With MACE-MPA-0 (machine-learned potential), we obtain for orthorhombic Sn3Cu7Ni2 (Imm2, no. 44) a B0 of 120 GPa. Calculations on PdAuIn (I4mm) (-1.5% uniaxial strain along [001]) with LDA yield an average DOS within approximately ±0.2 eV of the Fermi level of 0.363 states/eV per atom and a mean carrier speed at the Fermi energy of 10.34 10⁵ m/s. With r2SCAN, we obtain for monoclinic Rh5Ni3Nb4 (Pm, no. 6) an average DOS within approximately ±0.4 eV of the Fermi level of 1.069 states/eV per atom. In the lab, C6H4BrNO (P21) at ambient pressure shows a volume of 11.84 Å³/atom (100 K, diffraction). Calculations on C6H4BrNO (P21) (at 4 GPa) with r2SCAN+D3(BJ) yield an atomic volume of 9.6 Å3/atom. Calculations on cubic Cu4AuU (F-43m, no. 216) (+0.8% uniaxial strain along [001]) with r2SCAN (remark: not the ground state) yield a magnetic moment of 0.43 μB per atom. With LDA, we obtain for orthorhombic SnIn3Co2Cu2 (Pmm2, no. 25) (on the lattice of Cu2Au2In3Sn) an average DOS within approximately ±0.2 eV of the Fermi level of 0.885 states/eV per atom, a spin polarisation of the electronic states near the Fermi level of -48.26 % and a largest on-site spin moment of 1.319 μB. With MACE-MPA-0 (machine-learned potential), we obtain for monoclinic ZnHg2Mg3Te6 (Cm, no. 8) a modulus of rigidity (Hill average) of 14.18 GPa, an aggregate Young's modulus Y (VRH) of 37.56 GPa, a ν (Hill average) of 0.325, a polycrystalline P-wave velocity of 3.239 km s⁻¹, a vt (polycrystal) of 1.650 km s⁻¹ and a θD from elastic constants of 168.8 K. Calculations on monoclinic NiAlNa2O4 (P2/m, no. 10) with MGGAC (remark: not the ground state) yield a magnetic moment of 0.00 μB per atom. Calculations on monoclinic Pb2Ge3C (Cm, no. 8) with r2SCAN yield an atomic volume of 24.0 Å3/atom. Calculations on UCd2O5 (C2/c) with r2SCAN (remark: doubtful: two programs disagree under PBEsol) yield a b-axis lattice constant of 5.368 angstrom and a distance from Cd to its farthest first-shell neighbor of 2.534 angstrom. With rMS-RPBEl, we obtain for orthorhombic Ga3Fe3Mn2 (Pmmm, no. 47) (remark: doubtful: it includes the strain energy of another functional's geometry) a formation energy from the elements of -0.20 eV/atom. Calculations on NbMo7 (P4/mmm) (+2.4% shear strain between [100] and [001]) with r2SCAN yield an average distance from each atom to its closest neighbor of 2.711 angstrom, a smallest first-neighbour distance of niobium of 2.724 angstrom and a distance from Nb to its farthest first-shell neighbor of 2.787 angstrom.